Calculated properties

Within DD-RSH-CAM, ordered In$_{0.5}$Al$_{0.5}$Sb [P$\bar{4}$m2, no. 115] (+1.6% biaxial strain in the (001) plane, other dimensions held) (remark: doubtful: the k-mesh, or the interpolation on it, may be too coarse) is found to have a calculated smallest direct gap of 0.847 eV.
As measured, LaYS3 (P21/m) has a band gap of 2.0 eV (at an unstated temperature). Within DD-RSH-CAM, LaYS3 [Cmcm] is found to have a calculated band gap of 1.93 eV.
Zn$_{2}$Si [Fm$\bar{3}$m, no. 225] (+2% biaxial strain in the (001) plane) was studied in PBEsol, where its lowest optical phonon at the zone centre (negative if imaginary) equals 128.7 cm⁻¹.
Within r²SCAN, MgHg3SeTe3 [R3m] (-1.6% biaxial strain in the (0001) plane) is found to have a volume of 32.9 Å³/atom.
Experimentally, unstrained Li2O (Fm-3m) has a volume of 8.22 Å³/atom (diffraction). Within BLYP, Li$_{2}$O [Fm$\bar{3}$m, no. 225] (+3% uniaxial strain along [001]) is found to have a volume of 8.6 Å³/atom.
Within PBEsol, KCuCl2 [R-3m] (-1% biaxial strain in the (0001) plane) is found to have a lowest optical phonon at the zone centre (negative if imaginary) of 86.59 cm⁻¹, a mean electronic relative permittivity of 2.337, a long-wavelength refractive index (mean over directions) of 1.529 and a birefringence (extraordinary less ordinary index) of 0.147.
Bi$_{4}$Se$_{4}$ICl$_{3}$ [Cm, no. 8] was studied in PET-MAD-S 1.6+D3(BJ) (machine-learned potential), where its shear modulus (Hill average) equals 11.97 GPa, its Young's modulus (Hill average) equals 30.11 GPa, its highest zone-centre vibration of the computed cell equals 207.4 cm⁻¹, its energy of mixing from BiSeI and BiSeCl in the P63mc structure equals 4.961 meV/atom and its Poisson's ratio (Hill average) equals 0.258.
MgInNO [Pmc21] was studied in mBJ, where its mean electron effective mass equals 0.27 m_e.
MgGeZn$_{2}$O$_{4}$ [Pmm2, no. 25] was studied in rVV10, where its mean electron effective mass equals 0.65 m_e.
Within PBEsol+D3, Sr$_{2}$Si$_{3}$GeO$_{10}$ [P$\bar{1}$, no. 2] is found to have a calculated smallest direct gap of 4.012 eV.
SrAg$_{2}$SnSi [I4mm, no. 107] was studied in PBEsol, where its resistivity times mean free path, ρλ (in the basal plane) equals 18.22 10⁻¹⁶ Ω m², its resistivity times mean free path, ρλ (along c) equals 11.87 10⁻¹⁶ Ω m², its Poisson's ratio (Hill average) equals 0.303, its longitudinal speed of sound in a polycrystal equals 4.098 km/s, its transverse speed of sound in a polycrystal equals 2.180 km/s and its elastic Debye temperature equals 258.6 K.
TiTeSe$_{4}$ [C2/m, no. 12] (on the lattice of ZrTeSe4) was studied in rVV10, where its lowest optical phonon at the zone centre (negative if imaginary) equals -92.79 cm⁻¹.